Calculated properties

We ran DFT (r2SCAN) on ScCu<sub>4</sub>Zn (F-43m) and found that its cell volume per atom is 14 Å³/atom.
When ZrSSe (P21/m) (-0.75% biaxial strain in the (100) plane) is calculated with optPBE-vdW, the cell volume per atom is 25 Å³/atom.
We ran DFT-LDA on Ag<sub>2</sub>Al<sub>2</sub>STe<sub>3</sub> (C2) (1.5 GPa) and found that its cell volume per atom is 26 Å³/atom.
We ran HISS on MnNi<sub>2</sub>Al (Fm-3m) (remark: doubtful) and found that its cell volume per atom is 12 Å³/atom.
We ran optB88-vdW on NbWMo<sub>2</sub>Si<sub>8</sub> (Pmmm) and found that its cell volume per atom is 14 Å³/atom.
When 1T-TiS2 (P-3m1) is calculated with r2SCAN+D3(BJ), the cell volume per atom is 19 Å³/atom. Measurements on it find a volume of 18.96 Å³/atom (diffraction).
When Cs<sub>2</sub>PbCl<sub>2</sub>At<sub>2</sub> (I4/mmm) (uniaxial strain ∥ [110]: +1%) is calculated with BEEF-vdW, the cell volume per atom is 49 Å³/atom.
When Ca5STe4 (I-4m2) is calculated with DFT (PBEsol), the cell volume per atom is 37 Å³/atom.
When TiPd2Sb (P4/mmm) is calculated with DFT (r2SCAN), the cell volume per atom is 17 Å³/atom.
We ran DFT (PBEsol) on Cd<sub>2</sub>Zn<sub>5</sub>Se<sub>7</sub> (R3m) and found that its cell volume per atom is 24 Å³/atom.
When Ba<sub>2</sub>LaTaO<sub>6</sub> (C2/m) (-3% (001) biaxial strain) is calculated with vdW-DF2, the cell volume per atom is 17 Å³/atom.
We ran DFT-LDA on AlGe<sub>2</sub>Sb (I-42d) (+1.6% (001) biaxial strain) and found that its cell volume per atom is 26 Å³/atom.